DFT results

1. NaFe(CO₃)(SeO₃) (R3), (0001)-oriented surface: r²SCAN+U+rVV10 (remark: may be polar) surface energy 0.5 J/m²
2. YAgO₂ (R-3m): DFT-r2SCAN density 5.76 g/cm³, energy above competing phases -6 meV/atom, cohesive energy 5.65 eV/atom
3. AlN (P4/nmm): GW (G₀W₀@r²SCAN) calculated band gap 5.1 eV; vs measured: AlN (2H, P63mc): band gap = 6.2 eV (300 K)
4. Si2ON2 (Cmc21): DD-RSH-CAM calculated band gap 8.2 eV
5. CaSnF₆ (P-31c): rev-vdW-DF2 density 3.67 g/cm³, energy above competing phases -85 meV/atom
6. Li₃NbMo₂Se₄ (P-1): r²SCANh calculated band gap 1.8 eV
7. InS (Cm): DFT-HSE06 calculated least direct gap 0.92 eV; vs measured: InS (β, orthorhombic): smallest direct gap = 2.58 eV
8. Ca₂PbO₄ (Pbam): DFT-r2SCAN volume 14 Å³ per atom; vs measured: volume = 13.73 Å³/atom (diffraction)
9. Mn3Al2Si4 (C2): DFT-r2SCAN bulk modulus 179 GPa
10. MgGa₂Te₄ (I-4): derived from HSE06, and from the study of doping limits (r²SCAN, against HSE06's band edges) span between the two doping limits 0.90 eV
11. Zr2O2SeS (P4/nmm): DFT-HSE06 calculated least direct gap 1.67 eV
12. YAg₆F₁₂ (R-3): DFT-r2SCAN shear modulus 13 GPa, Young's modulus 35 GPa